DFT results

crystal	symmetry	expt.	functional	remark	result
orthorhombic perovskite strontium metaplumbate	-	a = 5.964, b = 8.32, c = 5.86 Å (diffraction, on the paper's own axes)	PBE+D3	-	a-axis length 6.060 Å; lattice constant b 8.394 Å; lattice parameter c 5.897 Å
NaAlGe	P4/nmm	a = 4.163, c = 7.415 Å (anti-PbFCl type, single crystal, single-crystal XRD)	HSE06+D3	-	a-axis length 4.087 Å; lattice parameter c 7.158 Å
CsCl-type YRh	-	a = 3.41 Å (CsCl type, 298 K)	HSE06 hybrid DFT	-	a-axis length 3.418 Å
cubic boron nitride	-	a = 3.615 Å (zincblende, 298 K)	LAK	-	a-axis length 3.625 Å
rhenium tetraboride	P6_3/mmc	a = 2.93, c = 10.815 Å (hexagonal, puckered boron layers linked by B2 dumbbells, 300 K, synchrotron powder XRD)	optB86b-vdW	-	a-axis length 2.932 Å; lattice parameter c 10.829 Å
Rh2Si	Pnma	a = 5.41, b = 3.93, c = 7.38 Å (X-ray diffraction, on the paper's own axes)	r2SCAN-L	-	a-axis length 5.555 Å; lattice constant b 3.939 Å; lattice parameter c 7.359 Å
pyrite-type manganese diselenide	-	a = 6.43 Å (cubic)	r2SCANh	-	a-axis length 6.438 Å
YAu3	Pmmn	-	r2SCAN+D3	-	a-axis length 4.984 Å; lattice constant b 6.128 Å; lattice parameter c 5.092 Å
antifluorite Na2Se	Fm-3m	a = 6.823 Å (antifluorite)	r2SCAN+rVV10	-	a-axis length 6.751 Å
PtS	P42/mmc	a = 3.47, c = 6.1 Å (cooperite)	B3LYP	-	a-axis length 3.572 Å; lattice parameter c 6.143 Å
dysprosium ferrite orthoferrite	-	a = 5.596, b = 7.629, c = 5.301 Å (293 K, diffraction, on the paper's own axes)	DFT-LDA	-	a-axis length 5.435 Å; lattice constant b 7.216 Å; lattice parameter c 4.985 Å
disodium metasilicate	Cmc2_1	a = 10.43, b = 6.02, c = 4.81 Å (diffraction, on the paper's own axes)	optB88-vdW	-	a-axis length 10.555 Å; lattice constant b 6.089 Å; lattice parameter c 4.830 Å
YbAgGe	P-62m	a = 7.052, c = 4.139 Å (diffraction)	vdW-DF2	-	a-axis length 7.647 Å; lattice parameter c 4.189 Å
tetragonal TlS	I4/mcm	a = 7.79, c = 6.79 Å (tetragonal)	DFT (PBEsol)	-	a-axis length 7.711 Å; lattice parameter c 6.812 Å
B1 caesium fluoride	-	a = 6.01 Å (rock-salt, 298 K)	r2SCAN+rVV10	-	a-axis length 5.949 Å
lanthanum oxide bromide	P4/nmm	a = 4.147, c = 7.376 Å (PbFCl type, X-ray diffraction)	DFT (PBE)	it relaxed far from the starting structure	a-axis length 4.087 Å; lattice parameter c 8.871 Å
defect chalcopyrite mercury selenogallate	-	a = 5.711, c = 10.814 Å (powder XRD)	vdW-DF-cx	-	a-axis length 5.733 Å; lattice parameter c 10.829 Å
L10 iron platinum	P4/mmm	a = 2.724, c = 3.72 Å (X-ray diffraction)	B3LYP	-	a-axis length 2.788 Å; lattice parameter c 3.791 Å
vuorelainenite (MnV2O4)	-	a = 8.521 Å (powder XRD)	rev-vdW-DF2	-	a-axis length 8.410 Å
Li2In2SiS6	Cc	a = 12.074, b = 7.022, c = 12.08 Å (single crystal, 296 K, single-crystal diffraction, on the paper's own axes)	vdW-DF3-opt2	-	a-axis length 12.091 Å; lattice constant b 6.974 Å; lattice parameter c 12.083 Å; lattice parameter β 110.40 deg
KGaSnSe4	I222	-	BLYP	-	a-axis length 6.684 Å; lattice constant b 8.938 Å; lattice parameter c 8.814 Å
pentatitanium trisilicide	P6_3/mcm	a = 7.47, c = 5.16 Å (D8_8, Mn5Si3 type)	vdW-DF3-opt2	-	a-axis length 7.434 Å; lattice parameter c 5.092 Å
Cd4As2Br3	Pa-3	a = 12.625 Å (150 K, diffraction)	PBE0	-	a-axis length 12.845 Å
marcasite-type ruthenium diphosphide	-	a = 5.117, b = 5.891, c = 2.871 Å (diffraction, on the paper's own axes)	OFR2	-	a-axis length 5.114 Å; lattice constant b 5.892 Å; lattice parameter c 2.887 Å